3R-Nb2CS2: calculated and measured properties

Lattice constant a: calculated: PBE+D3(BJ) 3.251 Å; r2SCAN+D3(BJ) 3.277 Å | expt.: 3.274 Å (diffraction)
Volume: calculated: r2SCAN+rVV10 15.99 Å³/atom; PBE+D3(BJ) 15.24 Å³/atom; r2SCAN+D3 15.72 Å³/atom; vdW-DF3-opt2 15.64 Å³/atom; r2SCAN+D3(BJ) 15.78 Å³/atom; optB86b-vdW 15.86 Å³/atom; r2SCAN+D4 16.11 Å³/atom; r²SCAN 16.48 Å³/atom; rev-vdW-DF2 15.77 Å³/atom | expt.: 15.76 Å³/atom (diffraction)
Lattice constant c: calculated: PBE+D3(BJ) 24.98 Å; r2SCAN+D3(BJ) 25.45 Å | expt.: 25.465 Å (diffraction)